Simulation summary

formula; space group; case; experimental value; functional; result
perovskite CaTiO3; Pnma, no. 62; gap: G0W0, wavelength: 589, thickness: 500; refractive index 2.38 (perovskite, at 589 nm, mean index), size of the birefringence 0.017 (perovskite, at 589 nm); r2SCAN with independent particles and G0W0's gap, at long wavelengths; "long-wave refractive index by independent particles 2.20; long-wave birefringence by independent particles 0.004"
MgAl2GeAs4; I-4; -; -; r2SCAN+rVV10 with independent particles and HSE06's gap; "electronic permittivity by independent particles 9.13; spread of the onset of absorption between polarisations 0.09 eV; absorption coefficient at 589 nm 6.45 per μm"
KInO2; I-42d, no. 122; -; -; evGW0; calculated band gap 4.0 eV
BaZrTeO6; P312, no. 149; temperature: 300; -; Boltzmann equation in PET-OMAD (on a structure that the potential relaxed and DFT didn't); "mean lattice thermal conductivity at 300 K by the Boltzmann equation in a learned potential 3.10 W/(m K); lattice thermal conductivity in its best direction at 300 K by the Boltzmann equation in a learned potential 3.60 W/(m K); lattice thermal conductivity in its worst direction at 300 K by the Boltzmann equation in a learned potential 2.10 W/(m K); ratio of the best direction's lattice thermal conductivity to the worst's at 300 K by the Boltzmann equation in a learned potential 1.72; mean lattice thermal conductivity with one isotope of each element at 300 K by the Boltzmann equation in a learned potential 3.10 W/(m K); mean width of the phonons, as a share of their frequency, at 300 K by the Boltzmann equation in a learned potential 1.8 %"
WH; P6_3/mmc, no. 194; -; -; GGA-PBEsol; "ratio of the highest to the lowest resistivity by direction 3.70; phonon-limited resistivity at 300 K along the best direction 8.30 μΩ cm; resistivity at 300 K of a square wire 8 nm wide 13.0 μΩ cm; Drude lifetime of the electrons at 300 K 11.7 fs; plasma energy in PBEsol 5.09 eV; phonon-limited resistivity at 77 K by Ziman's formula 2.31 μΩ cm"
Sn3SeS2; Ama2; -; -; HSE; "calculated least direct gap 1.00 eV; calculated band gap with spin-orbit coupling 0.84 eV"
Ti2AlC MAX phase; P63/mmc; -; -; r2SCAN+rVV10; formation energy -0.8 eV per atom
SrCaTl4In2; I4/mmm, no. 139; -; -; r2SCAN, for the best-conducting or the mean polarisation; energy of the lowest plasmon for the best-conducting or the mean polarisation 10.65 eV
CsClF; Pbam, no. 55; -; -; r2SCAN+rVV10; formation energy -2.0 eV per atom
K2TcH9; P-62m, no. 189; -; -; r²SCAN; calculated band gap 5.3 eV
Na3PS4; Pmn2_1, no. 31; -; Na3PS4 (P-421c): band gap 4.05 eV (powder, UV-vis diffuse reflectance); DD-RSH-CAM; calculated band gap 5.6 eV
Sr3LaPd4; Im-3m, no. 229; spin polarization neglected; -; r²SCAN; volume 25 Å³ per atom